When InBP2(11-20) [R3m] (5.5 Å slab) is calculated with DFT-PBE, the average nearest-neighbour interatomic distance is 2.088 Å, the geometric slab thickness excluding atomic radii is 4.371 Å and the shortest interatomic distance d_min is 1.911 Å.
When LaCoAl4(001) [Pmma] (20.8 Å slab) is calculated with DFT-PBEsol, the E_vac − EF is 3.20 eV.
We ran DFT-r2SCAN on the (101) surface of CuAl2-type Ta2Ni [I4/mcm] (9.6 Å film) and found that its electronic density of states near the Fermi level (within about 0.2 eV) is 1.016 states/eV per atom.
We ran PET-OMat-S (machine-learned potential) on the (010) surface of W3Ge2Si4 [Fmm2] (6.9 Å film) and found that its γ_surf is 1.67 J m⁻².
We ran DFT-PBE on a (110) film of InAs (about 9 Å thick) and found that its calculated Eg is 0.88 eV.
When CoCu [C2/m] is calculated with DFT-PBE, the V/N is 11.5 Å^3/atom.
When the (10-10) surface of H4NF [P63mc] (7.5 Å film) is calculated with DFT-r2SCAN, the geometric slab thickness excluding atomic radii is 6.927 Å and the shortest interatomic distance d_min is 1.013 Å.
We ran DFT (LDA) on a neutral V_Cd center in zinc-blende CdTe (32-atom supercell) (remark: doubtful: the moment doesn't fit the electron count, so bands are partly filled on this k-mesh) and found that its calculated max. energy gap near EF is 0.704 eV and its calculated energy gap between occupied and unoccupied states is 0.000 eV. When undoped CdTe (cubic, F-43m) is measured, the band gap is 1.45 eV.
When RuCo2(100) [C2/m] (9.0 Å slab) is calculated with DFT-PBEsol, the average nearest-neighbour interatomic distance is 2.418 Å, the geometric slab thickness excluding atomic radii is 7.604 Å and the shortest interatomic distance d_min is 2.370 Å.
We ran AM05 on hcp Ru [P63/mmc] and found that its electronic density of states near the Fermi level (within about 0.2 eV) is 0.772 states/eV per atom.
We ran PET-OMat-S (machine-learned potential) on a neutral V_B center in cubic BAs (arsenic-rich, 32 atoms/cell) and found that its defect formation energy is 2.07 eV.
When a neutral Cu_i center in Pb2ScNbO6 [Amm2] (30-atom supercell) is calculated with DFT-PBE, the calculated max. energy gap near EF is 0.859 eV and the calculated energy gap between occupied and unoccupied states is 0.000 eV. When undoped Pb2ScNbO6 (alloy, Pm-3m) is measured, the band gap is 3.2 eV (optical absorption edge).
We ran PBE+D3(BJ) on ordered CdS0.5Se0.5 [P3m1] (remark: doubtful: it includes the strain energy of another functional's geometry) and found that its formation energy per atom is -0.60 eV atom⁻¹.
We ran LAK on a Ba_K center in K2PdCl4 [P4/mmm] ((001)-oriented, in-plane biaxial strain of +0.75%, 1 of 8 sites doped) (remark: doubtful) and found that its net spin magnetisation per cell is 1 μB.
When Mg3ZnSn2O8 [Pm] is calculated with DFT-PBE, the volumetric mass density is 5.156 g cm⁻³, the average nearest-neighbour interatomic distance is 2.037 Å, the a-axis length is 5.206 Å, the unit-cell edge length b is 3.131 Å, the c-axis length is 9.952 Å and the interaxial angle β in the conventional cell is 90.25 degrees.
When TaW2N3 [P-6m2] is calculated with PET-OMat-S (machine-learned potential), the formation energy per atom is -0.53 eV atom⁻¹.
When FeCo3Ni4B4 [Amm2] is calculated with PET-OMat-S (machine-learned potential), the bulk modulus B is 254 GPa.
When Al4AsP3 [P-43m] is calculated with PET-MAD-S 1.6+D3(BJ) (machine-learned potential), the polycrystalline shear modulus in the Voigt-Reuss-Hill approximation is 45.74 GPa, the isotropic Young's modulus in the Voigt–Reuss–Hill (VRH) scheme is 115.0 GPa, the highest Γ-point phonon frequency of the simulation cell is 429.5 cm-1, the ΔE_mix vs. F-43m AlAs and F-43m AlP is 5.421 meV per atom, the Voigt-Reuss-Hill Poisson ratio ν_VRH is 0.257 and the empirically estimated Vickers hardness is 6.907 GPa.
When a Se_Cl center in rock-salt NaCl [Fm-3m] (on 1 of 27 sublattice sites) is calculated with DFT-PBEsol, the a-axis length is 5.627 Å, the mean distance between the dopant and its 6 nearest neighbours is 2.907 Å and the change in average atomic volume is 0.905 %.
We ran HSE06@PBE on the (111) surface of vacancy-ordered double perovskite Rb2SnBr6 [Fm-3m] (6.1 Å film) and found that its E_vac − E_CBM is 4.36 eV.
When ScNbInC(10-10) [P6_3mc] (8.4 Å slab) is calculated with DFT-PBE, the average nearest-neighbour interatomic distance is 2.389 Å, the geometric slab thickness excluding atomic radii is 7.691 Å and the shortest interatomic distance d_min is 2.085 Å.
We ran DFT-PBE on the (11-20) surface of ferroelectric LiTaO3 [R3c] (10.4 Å film) and found that its average nearest-neighbour interatomic distance is 1.906 Å, its geometric slab thickness excluding atomic radii is 9.834 Å and its shortest interatomic distance d_min is 1.804 Å.
When Bi2Sb2SeS3Te2 [Pm] is calculated with PET-MAD-S 1.6+D3(BJ) (machine-learned potential), the formation energy per atom is -0.28 eV atom⁻¹.
When Co2TiSnO6 [R3] is calculated with r2SCAN+rVV10, the magnetic moment is 0.60 μ_B/atom.
We ran DFT-PBE on the (010) surface of LiAgCo2O4 [C2/m] (5.7 Å film) and found that its ionisation energy is 4.42 eV.
We ran DFT (LDA) on B3 MgO(110) (9.6 Å slab) and found that its ionisation energy is 5.85 eV. As measured, MgO (Fm-3m) has an ionisation energy of 9.1 eV (UPS).
When a neutral V_Sn center in ordered Sn0.75Ge0.25O2 [R-3] (24-atom supercell) is calculated with DFT-r2SCAN, the calculated max. energy gap near EF is 0.776 eV and the calculated energy gap between occupied and unoccupied states is 0.329 eV.
We ran PBE+D3(BJ) on NbMoW2Se8 [Pmm2] and found that its electronic density of states near the Fermi level (within about 0.4 eV) is 0.264 states/eV per atom and its ΔE_mix vs. Pmm2 NbMo3Se8 and Pmm2 NbW3Se8 is -1.164 meV per atom.
When an As_Ge center (site 4 of 5) in Ge5Si9 [R3m] (on 1 of 15 sublattice sites) is calculated with DFT-PBEsol, the a-axis length is 3.901 Å, the c-axis length is 66.61 Å, the mean distance between the dopant and its 4 nearest neighbours is 2.447 Å and the change in average atomic volume is -0.008 %.
We ran SevenNet-l3i5 (machine-learned potential) on a neutral V_S center in B1 PbS (lead-rich, 32 atoms/cell) and found that its defect formation energy is 0.82 eV.
We ran DFT-r2SCAN on β-WB(001) [Cmcm] (10.9 Å slab) (remark: doubtful: it includes the strain energy of another functional's geometry) and found that its γ_surf is 3.56 J m⁻².
When a B_Si center (next to 3 Si and 1 Sn) in Si3Ge2Sn [P3m1] (on 1 of 12 sublattice sites) is calculated with DFT-PBEsol, the electronic density of states near the Fermi level (within about 0.4 eV) is 0.098 states/eV per atom.